With HSE06+D3, we obtain for silicon ditelluride (I4/mcm) an atomic volume of 39.1 Å³ per atom.
Calculations on KO<sub>2</sub>I (C2/c) with HSE yield an optical absorption threshold at 10 per micron of 3.517 eV, a reflectance at 589 nm of 11.06 %, a refractive index at 589 nm of 1.997, an imaginary part of the refractive index at 589 nm of 0.000, a refractive index at 193 nm of 1.724 and an imaginary part of the refractive index at 193 nm of 0.765.
Calculations on TiMnRhGe (F-43m) with GGA-PBEsol yield a Voigt–Reuss–Hill shear modulus of 108.4 GPa, a Hill Young's modulus E<sub>H</sub> of 280.6 GPa, a c<sub>11</sub> of 377.8 GPa, a c<sub>12</sub> of 152.4 GPa and a c<sub>44</sub> of 105.6 GPa.
With r²SCAN, we obtain for PbB<sub>2</sub>HfO<sub>6</sub> (R-3) a CBM effective mass of 0.70 m_e.
Calculations on Ca<sub>3</sub>Cu<sub>2</sub>Hg<sub>2</sub>P<sub>4</sub> (P-3m1) with r²SCAN0 (remark: doubtful) yield a calculated minimum direct band gap of 1.599 eV.
Calculations on coronene (C<sub>24</sub>H<sub>12</sub>) (at p = 3 GPa) with r²SCAN+D3(BJ) yield an atomic volume of 8.2 Å³ per atom. Experiment gives C24H12 (P21/c) at ambient pressure a volume of 9.92 Å³/atom (diffraction).
Calculations on WAu<sub>4</sub> (I4/m) (+2% axial strain in the [100] direction) with PET-MAD-S 1.6 (machine-learned potential) yield an atomic volume of 17.1 Å³ per atom.
Calculations on Zr<sub>2</sub>PdMn<sub>3</sub>Al<sub>2</sub> (P3m1) ((10-10) biaxial strain, ε = -1.6%) with r²SCAN (remark: doubtful) yield an atomic volume of 17.0 Å³ per atom.
Calculations on NbSnS<sub>4</sub> (C2/m) with LDA (remark: doubtful: it includes the strain energy of another functional's geometry) yield a ΔH<sub>f</sub> of -0.78 eV/atom.
Calculations on Nb<sub>2</sub>Co<sub>2</sub>SiGe (P-4m2) with GGA-PBEsol yield a CBM effective mass of 0.23 m_e.
With SCAN, we obtain for Fe<sub>2</sub>Al<sub>2</sub>Si (P-3m1) (remark: doubtful: it includes the strain energy of another functional's geometry) a ΔH<sub>f</sub> of -0.21 eV/atom.
With rev-vdW-DF2, we obtain for W<sub>2</sub>Sn<sub>3</sub>S<sub>6</sub>Se<sub>4</sub> (P3m1) an atomic volume of 22.1 Å³ per atom.